We ran r2SCAN on Sc2O2S (P-3m1) and found that its cell volume per atom is 14 A^3/atom. Measurements on Sc2O2S (P63/mmc) find a volume of 13.43 Å³/atom (diffraction).
When inverse perovskite InLa3N is calculated with r2SCAN, the unit-cell parameter a is 5.141 Å, the mass per unit volume is 6.667 g/cc, the average nearest-neighbor distance is 2.783 Å and the avg. distance from La to its 2 NNs is 2.570 Å. Measurements on it find a = 5.129 Å (powder X-ray diffraction) and a density of 6.821 g/cm³ (cubic, calculated from X-ray lattice parameter).
When AgCNO (P21/m) (-4.5% uniaxial strain along [100], other dimensions held) is calculated with r²SCAN+D3(BJ), the average nearest-neighbor distance is 1.423 Å, the minimum first-shell distance around Ag is 2.119 Å and the longest Ag bond length in the first coordination shell is 2.119 Å.
When MgCd2Hg2Te5 (R3m) (+2% biaxial strain in the (0001) plane, other dimensions held) is calculated with PBEsol, the lowest optical-branch frequency at the BZ center (negative for an imaginary mode) is 17.41 1/cm.